DFT results

Formula; Theory; Volume [Å³ per atom]; experimental value
MnGeO3 ilmenite; DFT (r2SCAN); 10.4; MnGeO3 (Pbca): volume 12.07 Å³/atom (diffraction)